Computed values

DFT (r2SCAN) run on MnCu3 in Pm-3m finished: bulk modulus B0 = 136 GPa
PET-OMat, by classical dynamics run on L10 TiRh, temperature: 1600 finished: average linear CTE (300–1600 K, MD with a universal MLIP) = 14.2 ppm/K
DFT (r2SCAN) run on Zr3S in Cmcm, (130) facet finished: workfunction = 3.64 eV
r2SCAN+U+rVV10 run on Ra2Ag2O5 in Pna21 finished: elastic shear modulus = 15 GPa, Young modulus = 41 GPa
the RPA on formation and cohesion (on r2SCAN's orbitals) run on BaCa2Ti2H14 in I4/mmm finished: E_coh (RPA) = 2.96 eV atom⁻¹
r2SCAN+rVV10 run on Ga2Te2S in Imm2 finished: cell volume per atom = 28.3 Å³ per atom
hybrid DFT (HSE06) run on Li2Mg3Si2 in R3m finished: calculated band-gap energy = 0.38 eV
DFT (r2SCAN) run on Ti2CrRh in P4/mmm, (110) surface finished: surface energy = 2.25 J m-2
r2SCAN, Reuss's bound at 300 K run on OsB in P-6m2 finished: bulk modulus (Reuss bound) at room temperature calculated with r²SCAN = 359.7 GPa [experiment: bulk modulus = 431 GPa (powder)]
DFT (r2SCAN) run on Zr2Ni2In in P4/mbm finished: magnetization M = 0.00 μ_B/atom
DFT (r2SCAN) run on TaCu2 in P6/mmm, (0001) facet finished: surface energy = 2.53 J m-2
hybrid DFT (HSE06) run on MgNb2O6 in Pbcn finished: magnetization M = 0.00 μ_B/atom